rock salt YN by r2SCAN meta-GGA (remark: without LO-TO splitting) → top zone-centre optical mode 206 cm⁻¹
La2FeAlO6 (P4/mmm) by DFT (PBE) (remark: without LO-TO splitting) → top zone-centre optical mode 628 cm⁻¹
HfPb (Pm-3m) by DFT (PBEsol) (remark: without LO-TO splitting) → top zone-centre optical mode 118 cm⁻¹
NbMoCo4 (F-43m) by SevenNet-0 (machine-learned potential) (remark: without LO-TO splitting) → top zone-centre optical mode 357 cm⁻¹
MoSSe (P-3m1) by PBE+D3(BJ) (remark: without LO-TO splitting) → top zone-centre optical mode 441 cm⁻¹ [measured: MoSSe (Janus 2H-type monolayer, P3m1): highest zone-centre phonon = 441 cm⁻¹ (monolayer, 298 K, Raman)]
ordered Ge0.25Si0.75 (P3m1) by GFN1-xTB (tight binding) (remark: without LO-TO splitting) → top zone-centre optical mode 445 cm⁻¹ [measured: Ge0.25Si0.75 (diamond-type random alloy, Fd-3m): highest zone-centre phonon = 502 cm⁻¹ (film, 300 K, Raman scattering)]
ordered Si0.5Ge0.5 (P6_3/mmc) by GFN1-xTB (tight binding) (remark: without LO-TO splitting) → top zone-centre optical mode 204 cm⁻¹ [measured: Si0.5Ge0.5 (diamond-type random alloy, Fd-3m): highest zone-centre phonon = 490 cm⁻¹ (film, 300 K, Raman scattering)]
Pb3CdS4 (R-3m) by PET-MAD-S 1.6 (machine-learned potential) (remark: without LO-TO splitting) → top zone-centre optical mode 248 cm⁻¹
Sb3Ga2P4As (R3m) by PET-MAD-S 1.6 (machine-learned potential) (remark: without LO-TO splitting) → top zone-centre optical mode 410 cm⁻¹
Na2LiF3 (P-3m1) by PET-OMAD-S (machine-learned potential) (remark: without LO-TO splitting) → top zone-centre optical mode 495 cm⁻¹
zircon-type YPO4 by r2SCAN meta-GGA (remark: without LO-TO splitting) → top zone-centre optical mode 1058 cm⁻¹ [measured: highest zone-centre phonon = 1058 cm⁻¹ (Raman)]
ZrPI, sheet by r2SCAN meta-GGA (remark: without LO-TO splitting) → top zone-centre optical mode 314 cm⁻¹
Hg5Zn3SSe7 (R3m) by PET-OMat-S (machine-learned potential) (remark: without LO-TO splitting) → top zone-centre optical mode 245 cm⁻¹
CoAgAl2 (P4/mmm), -1% isotropic strain within the (001) plane by PET-OMat-S (machine-learned potential) (remark: without LO-TO splitting) → top zone-centre optical mode 322 cm⁻¹
Sn2ZrTiO6 (Pmm2), on the lattice of Pb2ZrTiO6 by DFT (PBEsol) (remark: without LO-TO splitting) → top zone-centre optical mode 734 cm⁻¹
zinc blende CdS, uniaxial strain ∥ [111]: +2%, transverse dimensions constant by DFT (PBE) (remark: without LO-TO splitting) → top zone-centre optical mode 210 cm⁻¹ [measured: CdS (F-43m): highest zone-centre phonon = 246 cm⁻¹ (film, 4.1 nm, 100 K, in situ resonant Raman)]
Pb2TiSnO6 (Pmm2) by SevenNet-0 (machine-learned potential) (remark: without LO-TO splitting) → top zone-centre optical mode 682 cm⁻¹
2H-AgInO2 (P6_3/mmc), -3% biaxial (0001) strain at constant perpendicular cell length by PET-OMAD-S+D3(BJ) (machine-learned potential) (remark: without LO-TO splitting) → top zone-centre optical mode 701 cm⁻¹ [measured: unstrained AgInO2 (3-layer polytype, R-3m): highest zone-centre phonon = 614 cm⁻¹ (powder, Raman)]
HfO2 (P42/nmc), +2.25% biaxial strain in the (001) plane, other dimensions held by DFT-LDA (remark: without LO-TO splitting) → top zone-centre optical mode 658 cm⁻¹ [measured: unstrained HfO2 (P21/c): highest zone-centre phonon = 773 cm⁻¹ (Raman scattering)]
GaAlN2 (P3m1), -1% biaxial strain in the (0001) plane by DFT (PBE) (remark: without LO-TO splitting) → top zone-centre optical mode 762 cm⁻¹
GeSiC2 (P3m1) by r2SCAN meta-GGA (remark: without LO-TO splitting) → top zone-centre optical mode 813 cm⁻¹
CaF2 (Pmc2_1) by DFT (PBE) (remark: without LO-TO splitting) → top zone-centre optical mode 391 cm⁻¹ [measured: CaF2 (fluorite, Fm-3m): highest zone-centre phonon = 323 cm⁻¹ (single crystal, 300 K, Raman spectroscopy)]
Ga2AlAs3 (I-4m2) by DFT (PBE) (remark: without LO-TO splitting) → top zone-centre optical mode 363 cm⁻¹
Li2PTaO6 (R3) by DFT (PBE) (remark: without LO-TO splitting) → top zone-centre optical mode 783 cm⁻¹